[DFT-PBE] Zr3GeO8 [P2/m, no. 10]: incompressibility = 196 GPa
[DFT-PBEsol] CaCdAsBr [P-6m2, no. 187], in the CaCdAsCl lattice: incompressibility = 52 GPa
[DFT-PBE] ordered CuAl0.5Ga0.5O2 [P-3m1, no. 164]: incompressibility = 159 GPa
[GFN1-xTB (tight binding)] ordered AlP0.25As0.75 [Pmm2, no. 25]: incompressibility = 68 GPa
[DFT-PBE] ordered CdS0.25Se0.25Te0.5 [P2/m, no. 10]: incompressibility = 55 GPa
[PET-MAD-S 1.6 (machine-learned potential)] NaAgF2 [P3m1, no. 156]: incompressibility = 59 GPa
[MACE-MPA-0 (machine-learned potential)] rutile germania: incompressibility = 204 GPa; vs lab value: bulk modulus = 258 GPa (argutite, isothermal)
[DFT-r2SCAN] rock-salt titanium mononitride [Fm-3m, no. 225]: incompressibility = 297 GPa; vs lab value: bulk modulus = 292 GPa
[DFT-r2SCAN] SnGe [F-43m]: incompressibility = 56 GPa
[PET-OMAD-S (machine-learned potential)] Na4AgAlSn2 [C2/m]: incompressibility = 22 GPa
[DFT-PBEsol] Sc4CN3 [Pm-3m, no. 221]: incompressibility = 199 GPa
[MEAM (force field)] MnFe2Ni [C2/m, no. 12]: incompressibility = 160 GPa
[DFT (LDA)] InLiO [P4/mmm, no. 123]: incompressibility = 88 GPa
[DFT-PBEsol] ordered Al0.5Ga0.5BN2 [P-42m, no. 111]: incompressibility = 267 GPa
[PET-OMat-S (machine-learned potential)] ScBi2FeO6 [R3, no. 146] (remark: not the ground state): incompressibility = 103 GPa
[PET-OMat-S (machine-learned potential)] K2AuInI6 [P4/mmm]: incompressibility = 20 GPa
[DFT (LDA)] ordered Si0.5Ge0.5 [P63/mmc, no. 194]: incompressibility = 82 GPa
[MACE-MPA-0 (machine-learned potential)] Li3V2SbO6 [C2/m, no. 12]: incompressibility = 96 GPa
[GFN1-xTB (tight binding)] NbWMo2S8 [Pmm2, no. 25]: incompressibility = 54 GPa
[MACE-MPA-0 (machine-learned potential)] rock-salt germanium monosulfide [Fm-3m, no. 225]: incompressibility = 71 GPa; vs lab value: GeS (alpha-SnS type, Pnma): bulk modulus = 40.7 GPa
[DFT-PBEsol] rock-salt YAs [Fm-3m], on the lattice of YP: incompressibility = 112 GPa
[vdW-DF-cx] bcc niobium metal: incompressibility = 180 GPa; vs lab value: bulk modulus = 171 GPa (bcc)
[PET-OMat-S (machine-learned potential)] Ni2AgTe4 [Fd-3m]: incompressibility = 61 GPa
[revPBE] rock-salt NbC [Fm-3m]: incompressibility = 298 GPa; vs lab value: bulk modulus = 300 GPa (room-temperature experiment of Brown et al. 1966)